{"formula": "CuAu-ordered In₀.₅Ga₀.₅P", "xc": "PBE", "calculated density [g/cm³]": 4.348, "mean distance to the closest neighbouring atom [Å]": 2.449, "mean bond length at the In site for 4-fold coordination [Å]": 2.553, "mean bond length at the Ga site for 4-fold coordination [Å]": 2.414}
{"formula": "Li₄CuAgAu₂O₄", "sg": "Fmm2, #42", "xc": "PBEsol", "calculated density [g/cm³]": 7.194, "mean distance to the closest neighbouring atom [Å]": 1.952, "unit-cell parameter a [Å]": 3.846, "length of lattice vector b [Å]": 12.57, "unit-cell parameter c [Å]": 12.54, "mean bond length at the Ag site for 2-fold coordination [Å]": 2.070}
{"formula": "Sb2RuFeO6", "sg": "R3", "xc": "PBEsol", "calculated density [g/cm³]": 6.824, "mean distance to the closest neighbouring atom [Å]": 2.025, "unit-cell parameter a [Å]": 5.562, "unit-cell parameter c [Å]": 13.53, "mean bond length at the Sb site for 6-fold coordination [Å]": 2.299}
{"formula": "Sc₄InAlBN₇", "sg": "Cm, #8", "xc": "PBE", "calculated density [g/cm³]": 4.559, "mean distance to the closest neighbouring atom [Å]": 1.970, "unit-cell parameter a [Å]": 13.73, "length of lattice vector b [Å]": 3.072, "unit-cell parameter c [Å]": 8.099, "lattice angle β of the conventional cell [deg]": 113.4}
{"formula": "In₈P₃NAs₄", "sg": "R3m, #160", "xc": "PBEsol", "calculated density [g/cm³]": 5.438, "mean distance to the closest neighbouring atom [Å]": 2.454, "unit-cell parameter a [Å]": 8.287, "unit-cell parameter c [Å]": 20.41, "mean bond length at the P site for 4-fold coordination [Å]": 2.561, "mean bond length at the N site for 4-fold coordination [Å]": 2.277}
{"formula": "TiZrGeSi₃", "sg": "C222, #21", "xc": "PBEsol", "calculated density [g/cm³]": 5.300, "mean distance to the closest neighbouring atom [Å]": 2.610, "unit-cell parameter a [Å]": 4.963, "length of lattice vector b [Å]": 8.795, "unit-cell parameter c [Å]": 8.497, "mean bond length at the Zr site for 10-fold coordination [Å]": 2.765}
{"formula": "Al₂Ga₂MgZnO₈", "sg": "Imm2, #44", "xc": "r2SCAN", "calculated density [g/cm³]": 4.933, "mean distance to the closest neighbouring atom [Å]": 1.933, "unit-cell parameter a [Å]": 5.763, "length of lattice vector b [Å]": 5.838, "unit-cell parameter c [Å]": 8.225, "mean bond length at the Zn site for 4-fold coordination [Å]": 1.962}
{"formula": "Al₃InGa₂P₃As₃", "sg": "Cm, #8", "xc": "PBEsol", "calculated density [g/cm³]": 4.055, "mean distance to the closest neighbouring atom [Å]": 2.399, "unit-cell parameter a [Å]": 6.896, "length of lattice vector b [Å]": 11.95, "unit-cell parameter c [Å]": 6.883, "lattice angle β of the conventional cell [deg]": 109.5}
{"formula": "strontium calcium titanium oxide (SrCaTi₂O₆)", "sg": "Fm3̄m, #225", "xc": "PBEsol", "calculated density [g/cm³]": 4.587, "mean distance to the closest neighbouring atom [Å]": 2.094, "unit-cell parameter a [Å]": 7.734, "mean bond length at the Sr site for 12-fold coordination [Å]": 2.734, "mean bond length at the Ca site for 12-fold coordination [Å]": 2.734}
{"formula": "Sn₂Ge₂Te₃Se", "sg": "Cm, #8", "xc": "PBE", "calculated density [g/cm³]": 5.792, "mean distance to the closest neighbouring atom [Å]": 2.793, "unit-cell parameter a [Å]": 8.925, "length of lattice vector b [Å]": 8.625, "unit-cell parameter c [Å]": 7.517, "lattice angle β of the conventional cell [deg]": 123.2}
{"formula": "Cs₂Ga₂Cl₃F₃", "sg": "R3m, #160", "xc": "PBE", "calculated density [g/cm³]": 3.772, "mean distance to the closest neighbouring atom [Å]": 2.462, "unit-cell parameter a [Å]": 7.137, "unit-cell parameter c [Å]": 17.02, "mean bond length at the Ga site for 3-fold coordination [Å]": 2.365}
{"formula": "Mn3Co3AsP2", "sg": "P-62m", "xc": "PBE", "calculated density [g/cm³]": 7.430, "mean distance to the closest neighbouring atom [Å]": 2.307, "unit-cell parameter a [Å]": 5.913, "unit-cell parameter c [Å]": 3.532, "mean bond length at the P site for 9-fold coordination [Å]": 2.403, "mean bond length at the As site for 9-fold coordination [Å]": 2.397}
{"formula": "ordered Zn₀.₇₅Cd₀.₂₅O", "sg": "P4̄3m, #215", "xc": "PBE", "calculated density [g/cm³]": 5.796, "mean distance to the closest neighbouring atom [Å]": 2.035, "unit-cell parameter a [Å]": 4.744, "mean bond length at the Zn site for 4-fold coordination [Å]": 2.012, "mean bond length at the Cd site for 4-fold coordination [Å]": 2.192}
{"formula": "LaY₂H₆F₃", "sg": "R3̄m, #166", "xc": "PBEsol", "calculated density [g/cm³]": 3.560, "mean distance to the closest neighbouring atom [Å]": 2.161, "unit-cell parameter a [Å]": 6.802, "unit-cell parameter c [Å]": 13.26, "mean bond length at the La site for 8-fold coordination [Å]": 2.326, "mean bond length at the Y site for 8-fold coordination [Å]": 2.217}
{"formula": "CoIr3", "sg": "Pm-3m", "xc": "PBEsol", "calculated density [g/cm³]": 20.03, "mean distance to the closest neighbouring atom [Å]": 2.651, "unit-cell parameter a [Å]": 3.749, "mean bond length at the Ir site for 12-fold coordination [Å]": 2.651, "mean bond length at the Co site for 12-fold coordination [Å]": 2.651}
{"formula": "La₂Ni₃PdZn₃Ge₃", "sg": "P3m1, #156", "xc": "PBEsol", "calculated density [g/cm³]": 8.154, "mean distance to the closest neighbouring atom [Å]": 2.597, "unit-cell parameter a [Å]": 5.315, "unit-cell parameter c [Å]": 8.109, "mean bond length at the Pd site for 6-fold coordination [Å]": 2.598, "mean bond length at the Ni site for 6-fold coordination [Å]": 2.524}
{"formula": "Pd3Ir2PtGe3", "sg": "Pm", "xc": "PBEsol", "calculated density [g/cm³]": 13.85, "mean distance to the closest neighbouring atom [Å]": 2.474, "unit-cell parameter a [Å]": 6.430, "length of lattice vector b [Å]": 3.702, "unit-cell parameter c [Å]": 6.455, "lattice angle β of the conventional cell [deg]": 119.4}
{"formula": "copper nickel zinc sulfide (CuNiZn₂S₈)", "sg": "P1̄, #2", "xc": "r2SCAN", "calculated density [g/cm³]": 4.285, "mean distance to the closest neighbouring atom [Å]": 2.175, "unit-cell parameter a [Å]": 5.759, "length of lattice vector b [Å]": 5.840, "unit-cell parameter c [Å]": 5.870, "mean bond length at the Ni site for 6-fold coordination [Å]": 2.366}
{"formula": "ordered Hf₀.₅Zr₀.₅Ru", "sg": "Fm3̄m, #225", "xc": "PBE", "calculated density [g/cm³]": 11.36, "mean distance to the closest neighbouring atom [Å]": 2.819, "unit-cell parameter a [Å]": 6.511, "mean bond length at the Zr site for 8-fold coordination [Å]": 2.819, "mean bond length at the Hf site for 8-fold coordination [Å]": 2.819}
{"formula": "SrZn3Cu2", "sg": "P6/mmm", "xc": "PBEsol", "calculated density [g/cm³]": 6.767, "mean distance to the closest neighbouring atom [Å]": 2.638, "unit-cell parameter a [Å]": 5.371, "unit-cell parameter c [Å]": 4.036, "mean bond length at the Cu site for 6-fold coordination [Å]": 2.545, "mean bond length at the Zn site for 6-fold coordination [Å]": 2.592}
{"formula": "NbC", "sg": "P63/mmc", "xc": "PBE", "calculated density [g/cm³]": 6.597, "mean distance to the closest neighbouring atom [Å]": 2.138, "mean bond length at the Nb site for 4-fold coordination [Å]": 2.159, "expt.": "NbC (face-centred cubic, Fm-3m): density 7.85 g/cm³ (theoretical density)"}
{"formula": "wolframite-type scandium orthotantalate", "sg": "P2/c, #13", "xc": "LDA", "calculated density [g/cm³]": 7.083, "mean distance to the closest neighbouring atom [Å]": 1.945, "unit-cell parameter a [Å]": 4.773, "length of lattice vector b [Å]": 5.625, "unit-cell parameter c [Å]": 5.064, "lattice angle β of the conventional cell [deg]": 91.34}
{"formula": "titanium nickel tin silicide (Ti₂Ni₂SnSi)", "sg": "Pmn2₁, #31", "xc": "PBEsol", "calculated density [g/cm³]": 6.859, "mean distance to the closest neighbouring atom [Å]": 2.410, "unit-cell parameter a [Å]": 3.773, "length of lattice vector b [Å]": 6.517, "unit-cell parameter c [Å]": 7.087, "mean bond length at the Sn site for 9-fold coordination [Å]": 2.673}
{"formula": "orthorhombic barium dichloride", "sg": "Pnma, #62", "xc": "PBEsol", "calculated density [g/cm³]": 4.079, "mean distance to the closest neighbouring atom [Å]": 3.080, "unit-cell parameter a [Å]": 7.766, "length of lattice vector b [Å]": 4.678, "unit-cell parameter c [Å]": 9.334, "mean bond length at the Cl site for 3-fold coordination [Å]": 3.119, "expt.": "density 3.856 g/cm³ (297 K), a = 7.865, b = 4.731, c = 9.421 Å (quoted from Brackett et al., on the paper's own axes)"}